Computed values

In experiments on Al (Fm-3m), the mean surface energy is 1.14 J/m² (in ultra high vacuum or helium). rSCAN predicts that a (110) slab of Al (space group Fm-3m, no. 225) (12.8 Å thick layer) (remark: doubtful: it includes the strain energy of another functional's geometry) has a surface energy σ of 1.05 J m-2.
GGA-PBEsol predicts that ordered Mg0.5Hg0.5Se0.5Te0.5 (space group P3m1, no. 156) has a lattice constant a of 4.448 angstrom and a c-axis lattice parameter of 7.214 angstrom.
DFT-LDA predicts that a sheet of HfTe2 (space group P-3m1) (4 layers) has a work function Φ of 5.01 eV.
GGA-PBE predicts that a (100) slab of ordered Cd0.2Hg0.8S (space group I-4m2, no. 119) (8.5 Å thick layer) has a theoretical VBM–CBM gap of 0.85 eV.
When SiSe2 (phase not stated) is measured, the band gap is 2.4 eV. GW (G₀W₀@PBE) gives SiSe2 (space group Ibam, no. 72) a theoretical VBM–CBM gap of 2.78 eV.
r²SCAN gives Ta2NbO6 (space group P-3m1, no. 164) an average DOS within approximately ±0.2 eV of the Fermi level of 0.565 states/eV per atom.
MACE-MPA-0 (machine-learned potential) gives the point defect Al_{Si} (site 2 of 2) in ordered Si0.5Ge0.5 (space group P6_3mc, no. 186) (1 of 16 replaced) a substitution energy E_sub of 0.35 eV.
GGA-PBEsol predicts that a (100) slab of ordered In0.5Al0.5N (space group Pmn2_1, no. 31) (6.6 Å thick layer) has an ionisation energy of 5.58 eV.
MACE-MPA-0 (machine-learned potential) predicts that TiNb2MoSi8 (space group C222) has a bulk modulus B0 of 197 GPa.
r²SCAN predicts that the point defect W_{Mo} in NbMoTe4 (space group P-6m2, no. 187) (1 of 4 replaced) (remark: doubtful: it includes the strain energy of another functional's geometry) has a substitution energy E_sub of 0.63 eV.
DFT-LDA gives a 2D sheet of Sb2Te2S a mean nearest-neighbour distance of 2.710 angstrom, an out-of-plane distance between the outermost atoms of 6.515 angstrom, a lattice constant a of 8.087 angstrom, a lattice constant b of 10.19 angstrom, a mean Te–neighbor distance (3 nearest neighbors) of 2.976 angstrom and a mean S–neighbor distance (3 nearest neighbors) of 2.676 angstrom.
r²SCAN+rVV10 predicts that a 2D sheet of BiSbSe3 (space group R3m, no. 160) (1L) (remark: doubtful) has an EA of 4.87 eV.
GGA-PBEsol gives a (010) slab of ZrO2 (space group Pnma, no. 62) (5.1 Å thick layer) an ionisation energy of 5.79 eV.
GGA-PBE gives the (110) surface of rock-salt SnSb (space group Fm-3m) (8.6 Å film) a work function Φ of 4.68 eV.
GGA-PBEsol predicts that ScYN2 (space group C2/m, no. 12) (remark: doubtful: it includes the strain energy of another functional's geometry) has an E_form of -1.98 eV per atom.
SevenNet-l3i5 (machine-learned potential) predicts that the point defect Te_{I} in KI (space group Immm, no. 71) (-2.25% biaxial strain in the (110) plane, 1/16 doping) has a substitution energy E_sub of 2.15 eV.
r²SCAN gives a (11-20) slab of Si2CGe (space group P3m1, no. 156) (3.4 Å thick layer) (remark: doubtful: it includes the strain energy of another functional's geometry) a surface energy σ of 0.42 J m-2.
GGA-PBE gives a (101) slab of Ni2B (space group I4/mcm, no. 140) (6.4 Å thick layer) an average DOS within approximately ±0.2 eV of the Fermi level of 0.658 states/eV per atom.
LAK gives Li3Cl2I (space group I4/mmm, no. 139) (remark: doubtful: it includes the strain energy of another functional's geometry) an E_form of -1.83 eV per atom.
HSE06@PBE predicts that K3P (space group P6_3/mmc, no. 194) has a theoretical VBM–CBM gap of 0.82 eV.
r²SCAN predicts that a neutral Se interstitial in K2Se3 (space group Cc) (30-atom cell, K-rich) has a defect formation energy of 2.33 eV.
DFT-LDA predicts that a (101) slab of Fe2CeSi2 (space group I4/mmm, no. 139) (7.3 Å thick layer) (remark: doubtful) has a surface energy σ of 2.34 J m-2.
GGA-PBE predicts that ordered Si0.5Ge1.5N2O (space group P1, no. 1) has a theoretical VBM–CBM gap of 2.98 eV.
DFT-LDA predicts that a 2D sheet of rhombohedral graphite (C) (1L) has a cleavage energy of 0.14 J m-2.
rVV10 gives a (0001) slab of TiC (space group P6_3/mmc, no. 194) (8.6 Å thick layer) an ionisation energy of 4.71 eV.
When SiO2 (amorphous) is measured, the mean surface energy is 0.259 J/m² (296 K, surface in air, HF solution calorimetry). rigid-ion Morse (force field) predicts that a (100) slab of low cristobalite (SiO2) (7.5 Å thick layer) has a surface energy σ of 1.63 J m-2.
PBEsol+D3 predicts that the point defect V_{Se}^× in ordered AlTe0.5Se0.5 (space group R3m, no. 160) (28-atom host supercell, chemical potentials taken from the elemental phases) (remark: doubtful: it includes the strain energy of another functional's geometry) has a defect formation energy of 3.74 eV.
Measurements on bulk AlAs (zinc blende, F-43m) find a smallest direct gap of 3.03 eV (300 K). PBE0@PBE predicts that a (11-20) slab of wurtzite AlAs (space group P6_3mc, no. 186) (16.0 Å thick layer) has a theoretical smallest valence-to-conduction band gap at the same k-point of 2.967 eV.
Experimentally, SnO2 (P42/mnm) has a volume of 11.92 Å³/atom (diffraction). PET-MAD-S 1.6 (machine-learned potential) gives alpha-PbO2-type SnO2 (space group Pbcn) a volume of 11.9 Å3/atom.
PBE+D3(BJ) gives Sn2HfSe6 (space group C2/m, no. 12) a theoretical energy gap between occupied and unoccupied states of 0.080 eV.
GGA-PBEsol gives a (010) slab of aragonite-type PbCO3 (7.7 Å thick layer) an ionisation energy of 6.85 eV.
As measured, TaLaO4 (Cmc21) has a volume of 13.63 Å³/atom (diffraction). r²SCAN+D3(BJ)-ATM gives TaLaO4 (space group P2/c, no. 13) a volume of 13.7 Å3/atom.